GaAl2BP4 [P3m1] (under biaxial strain of +0.5% in the (0001) plane) was studied in GGA-PBEsol, where its strain energy per atom equals 0.518 meV per atom and its mean in-plane stress (negative in compression) equals 0.995 GPa.

Within GGA-PBEsol, Al6TeSe5 [C2/m] is found to have a volume of 21 Å^3/atom.

SrCaPt2Ga [C2] was studied in HSE, where its density of states within about 0.4 eV of the Fermi energy equals 0.332 states/eV per atom and its highest Γ-point phonon frequency of the simulation cell equals 218.7 cm-1.

Within vdW-DF-cx, 2H-MoTe2 [P63/mmc] (+2.4% shear strain between [11-20] and [0001]) (remark: without LO-TO splitting) is found to have an ω_max(Γ) of 293 cm-1. When unstrained MoTe2 (P63/mmc) is measured, the highest zone-centre phonon is 290 cm⁻¹ (micro-Raman).

Within PET-OMat-S (machine-learned potential), Cu3Y3SeS5 [P31m] is found to have a lowest zone-center optical phonon frequency (negative if imaginary) of 34.24 cm-1.

Zr3PtAl3Ge2 [P-62m] was studied in GGA-PBEsol, where its electron-phonon resistivity at 300 K equals 190 μΩ-cm.

Within EV93, Tl2CdF4 [I4/mmm] is found to have an average ε∞ of 3.134, a n∞ (orientational average) of 1.770 and a ne − no of 0.055.

Hf2MoVN2 [Pm] was studied in r²SCAN, where its EPC constant λ equals 0.433 and its electron MFP at 300 K equals 3.987 nm.

ZnTl2SnP4 [I-42m] was studied in r²SCAN, where its ΔHf equals -0.1 eV per atom.

Within GW (G0W0@HSE06), Mg2Zn4Se5Te [P3m1] is found to have a theoretical lowest direct bandgap of 2.236 eV.

In2Al2N3As [Pmm2] was studied in GGA-PBEsol, where its density of states within about 0.2 eV of the Fermi energy equals 0.118 states/eV per atom.

Ga2AlP3 [I-4m2] (under biaxial strain of +0.75% in the (001) plane) was studied in PET-OMat-S (machine-learned potential), where its strain energy per atom equals 0.929 meV per atom and its mean in-plane stress (negative in compression) equals 0.942 GPa.